Calculated properties

Task: estimate the DFT (LDA) result for α-BrNTi in Pmmn, #59.
Answer: min. optical phonon freq. at Γ (imag. as negative) 75.09 cm⁻¹

Task: estimate the PBE+D3(BJ) result for AlBiO₃ in P3m1, #156.
Answer: min. optical phonon freq. at Γ (imag. as negative) 88.89 cm⁻¹

Task: estimate the DFT-PBE result for GeO₆Ti₂Zn in R3, #146.
Answer: min. optical phonon freq. at Γ (imag. as negative) 72.86 cm⁻¹

Task: estimate the PET-OMat-S+D3(BJ) (machine-learned potential) result for I₃P in P6₃, #173.
Answer: min. optical phonon freq. at Γ (imag. as negative) 31.45 cm⁻¹

Task: estimate the DFT-PBE result for α-PbO2-type GeO2 in Pbcn.
Answer: min. optical phonon freq. at Γ (imag. as negative) 176.9 cm⁻¹, mean electronic dielectric constant ε∞ 4.720 and orientationally averaged refractive index in the long-wavelength limit 2.173
When GeO2 (P42/mnm) is measured, the electronic permittivity is 4.4 (along c). When GeO2 (amorphous) is measured, the refractive index is 1.607 (at 589 nm).

Q: What does SevenNet-0 (machine-learned potential) give for Au₂CuZr₆ in C2/m, #12?
A: The min. optical phonon freq. at Γ (imag. as negative) is 55.15 cm⁻¹.

Q: What does SevenNet-0+D3(BJ) (machine-learned potential) give for Hf₂O₆PbSn in Amm2, #38?
A: The min. optical phonon freq. at Γ (imag. as negative) is -89.57 cm⁻¹.

Task: estimate the GFN1-xTB (tight binding) result for ordered In₀.₂Ga₀.₈P in R3m, #160.
Answer: min. optical phonon freq. at Γ (imag. as negative) 42.76 cm⁻¹

Task: estimate the RPBE result for wurtzite BP (ε_[112̄0] = +3%, uniaxial).
Answer: min. optical phonon freq. at Γ (imag. as negative) 210.4 cm⁻¹

Task: estimate the PET-OMat-S (machine-learned potential) result for ordered In₀.₅Sc₀.₅N in R3m, #160.
Answer: min. optical phonon freq. at Γ (imag. as negative) 70.62 cm⁻¹

Q: What does DFT-PBE give for TaIr2Ag in Fm-3m?
A: The min. optical phonon freq. at Γ (imag. as negative) is 128.3 cm⁻¹.

Q: What does PET-OMat-S (machine-learned potential) give for Cu₆NiPt in P4/mmm, #123?
A: The min. optical phonon freq. at Γ (imag. as negative) is 101.5 cm⁻¹.